{"formula": "cubic Ag7Pb", "sg": "Fm-3m", "xc": "WC", "volume per atom [Å3/atom]": 18}
{"formula": "BaPbI", "sg": "R-3m", "xc": "rev-vdW-DF2", "single-crystal elastic constant C44 [GPa]": 9.43, "Hill-averaged Poisson ratio": 0.307}
{"formula": "tetragonal GeNi3Pd3Si5", "sg": "P4mm", "case": "uniaxial [110] strain of -3.6%", "xc": "r2SCAN+rVV10", "density of states within about 0.4 eV of the Fermi energy [states/eV per atom]": 0.282, "strain energy [meV per atom]": 13.92, "σ_uniaxial (tensile > 0) [GPa]": -9.408}
{"formula": "Ni2MnSb", "sg": "P42/mmc", "xc": "PET-OMat-S (machine-learned potential)", "bulk elastic modulus [GPa]": 121}
{"formula": "hexagonal ScTe", "sg": "P63/mmc", "case": "+1.5% isotropic strain within the (10-10) plane", "xc": "HISS", "strain energy [meV per atom]": 4.080, "half-trace of the in-plane stress tensor (compression negative) [GPa]": 1.720}
{"formula": "TaGe", "sg": "F-43m", "xc": "LAK", "formation energy [eV/atom]": 1.0}
{"formula": "orthorhombic Al3Pt5", "sg": "Pbam", "expt.": "formation enthalpy -704 kJ/mol (quoted from the de Boer and Pretorius compilations)", "xc": "HSE06", "formation energy [eV/atom]": -1.1}
{"formula": "orthorhombic As2S2Se", "sg": "Immm", "xc": "LDA", "formation energy [eV/atom]": -0.1}
{"formula": "orthorhombic Mg3Se2Te", "sg": "Immm", "case": "+2% isotropic strain within the (010) plane", "xc": "RS-DDH", "calculated VBM–CBM gap [eV]": 1.5}
{"formula": "NaHCl2", "sg": "Pnnm", "case": "+3% uniaxial strain along [010]", "xc": "vdW-DF-cx", "strain energy [meV per atom]": 1.142, "σ_uniaxial (tensile > 0) [GPa]": 0.604}
{"formula": "monoclinic Ni2P4Pd2Ti3", "sg": "Pm", "xc": "r2SCAN", "volume per atom [Å3/atom]": 14}
{"formula": "tetragonal MgPb4SSe4", "sg": "I4/m", "case": "-0.5% isotropic strain within the (001) plane", "xc": "PBEsol", "orientationally averaged effective hole mass (harmonic average) [mₑ]": 0.174, "strain energy [meV per atom]": 0.721, "half-trace of the in-plane stress tensor (compression negative) [GPa]": -0.773}